According to SCAN, Ti4WRu3 (I4/mmm) has a D(E) averaged from about 0.2 eV below to about 0.2 eV above E$_{F}$ of 0.709 states/eV per atom. Experimentally, unstrained SrO (Fm-3m) has a band gap of 5.7 eV. According to DFT-PBEsol, rock-salt SrO (Fm-3m) (-1.6% uniaxial strain along [111]) has a calculated energy band gap of 3.1 eV. According to AM05, CoGe2 (Cmce) (+1.8% shear strain between [001] and [100]) has a D(E) averaged from about 0.4 eV below to about 0.4 eV above E$_{F}$ of 0.456 states/eV per atom. At the MACE-MPA-0+D3(BJ) (machine-learned potential) level, Ti$_{2}$ZrHfS$_{8}$ (#156) shows an E$_{f}$ of -1.5 eV per atom. According to DFT-r2SCAN, Zr$_{2}$CO (#166) (at 6 GPa) has a mean atomic volume of 12 Å^3/atom. At the DFT-r2SCAN level, AlZn$_{3}$Mg$_{2}$ (#166) (-1.6% (0001) biaxial strain) shows a D(E) averaged from about 0.2 eV below to about 0.2 eV above E$_{F}$ of 0.311 states/eV per atom and a ⟨σ$_{∥}$⟩ (tension positive) of -1.721 GPa. At the DFT-PBEsol level, V$_{2}$Ti$_{2}$GeSi (#99) shows a lowest zone-center optical phonon frequency (negative if imaginary) of 142.5 cm-1. According to PET-MAD-S 1.6 (machine-learned potential), BaLaAg2Sb2 (P-3m1) (remark: without LO-TO splitting) has an ω$_{max}$(Γ) of 150 cm-1.